Computed values

PET-OMat-S (machine-learned potential) gives Cu2NiPbO4 (P2/m) (remark: not the ground state) a volume of 13.6 A^3/atom. rMS-RPBEl predicts that the gallium aluminum nitride GaAl2N3 (P-3m1) has a volume of 8.8 A^3/atom. r2SCAN+rVV10 predicts that CdIn2SiAs2P2 (Fmm2) has a volume of 24.5 A^3/atom. GGA-PBEsol predicts that WCu3 intermetallic (Pm-3m) has a volume of 12.7 A^3/atom. GGA-PBEsol gives Ga5AlP4As2 (Pmm2) a volume of 21.0 A^3/atom. r2SCAN+D3(BJ) gives the sodium silver aluminum sulfide NaAgAl2S4 (I-4) (+2% equibiaxial strain in (001)) a volume of 21.6 A^3/atom. HISS+SOC gives LaYCN2O2 (P3m1) (at 15 gigapascals) a volume of 13.7 A^3/atom. GGA-PBEsol gives the cadmium magnesium zinc telluride CdMgZnTe3 (Cc) a volume of 31.7 A^3/atom. PET-MAD-S 1.6 (machine-learned potential) predicts that Ga4NPAs2 (P-42m) has a volume of 18.8 A^3/atom. As measured, ZrSi2 (Cmcm) has a volume of 16.79 Å³/atom (diffraction). PET-OMAD-S (machine-learned potential) gives C49 zirconium disilicide a volume of 16.3 A^3/atom. LDA gives Mg2SnSiO6 (R3) a volume of 9.7 A^3/atom. HSE06 gives CoCu8 intermetallic (I4/mmm) a volume of 12.1 A^3/atom. Experiment gives unstrained BaS2 (C2/c) a volume of 29.04 Å³/atom (diffraction). r²SCAN predicts that barium disulfide (I4/mcm) (+1.5% equibiaxial strain in (001)) has a volume of 28.3 A^3/atom. GGA-PBEsol gives RuCuAl intermetallic (Cmcm) a volume of 13.0 A^3/atom. optPBE-vdW gives GaGePb (R-3m) a volume of 29.8 A^3/atom. Experimentally, MgO (Fm-3m) at ambient pressure has a volume of 9.34 Å³/atom (300 K, diffraction). GGA-PBEsol gives h-BN-type magnesium oxide (at 8 gigapascals) a volume of 10.5 A^3/atom. PBEsol+D3(BJ) predicts that SrCaS2O8 (R-3) has a volume of 12.3 A^3/atom. Measurements on unstrained CoSn2 (I4/mcm) find a volume of 18.42 Å³/atom (diffraction). HSE06 predicts that cobalt distannide (I4/mcm) (+2.4% [100] uniaxial strain) has a volume of 17.9 A^3/atom. r²SCAN gives InAl2P2Sb (P3m1) (+2.4% equibiaxial strain in (0001)) a volume of 25.7 A^3/atom. PET-MAD-S 1.6 (machine-learned potential) gives the zinc tantalum nitride ZnTaN2 (I41/amd) a volume of 10.1 A^3/atom. r2SCAN+rVV10 gives MoO2I2 (C2/c) a volume of 24.7 A^3/atom. MS-B86bl gives Sn3Si7 (R3m) a volume of 24.4 A^3/atom. SevenNet-l3i5 (machine-learned potential) gives Al6TeSe5 (C2/m) a volume of 21.0 A^3/atom. PET-OMat-S (machine-learned potential) predicts that Sr2SbCl (R-3m) has a volume of 35.8 A^3/atom. PET-OMAD-S (machine-learned potential) predicts that Mg4RhAg intermetallic (P4/mmm) (at 1.5 gigapascals) has a volume of 17.3 A^3/atom. WC predicts that Mg2Au4Se3S5 (P1) has a volume of 20.1 A^3/atom. PET-OMat-S (machine-learned potential) gives Ba4N2ClI (R-3m) a volume of 30.7 A^3/atom. Experimentally, unstrained LaCuO2 (R-3m) has a volume of 18.10 Å³/atom (diffraction). r²SCAN predicts that delafossite LaCuO2 (R-3m) (+1.2% equibiaxial strain in (0001)) has a volume of 18.4 A^3/atom. In experiments on AgBr (Fm-3m), the volume is 24.07 Å³/atom (diffraction). r²SCAN predicts that silver bromide (P42/mnm) has a volume of 31.6 A^3/atom. r²SCAN predicts that Ba2Au intermetallic (Cmce) has a volume of 50.7 A^3/atom. r²SCAN predicts that the magnesium zirconium nitride MgZr3N (Pm-3m) has a volume of 18.5 A^3/atom. r²SCAN gives the indium gallium aluminum phosphide In3Ga3Al2P8 (R3m) a volume of 22.3 A^3/atom.